Computed values

Formula & Symmetry & Case & expt. & Functional & Remark & Result \\
\hline
α-PbO2-type titanium dioxide & - & - & TiO2 (Pbcn): optical gap 3.18 eV (nanostructure, roughly, taken as an indirect gap, at an unstated temperature, by EELS and diffuse reflectance, on a nanocrystalline powder) & SCAN & - & calculated energy band gap 3.0 eV \\
germanium tetrabromide (GeBr$_{4}$) & P-43m, cubic & +3% biaxial strain in the (001) plane & - & LAK & doubtful & directionally averaged hole effective mass (harmonic mean) 2.432 m_0 \\
MnVO4 & Pmn21 & +6.75% shear strain between [100] and [001] & - & PBE+U & - & total magnetic moment per atom 0.7 μB per atom \\
Cr$_{2}$MoO$_{9}$ & P4/mmm, tetragonal & at 5 GPa & - & PET-MAD-S 1.6 (machine-learned potential) & - & atomic volume 12 Å³ per atom \\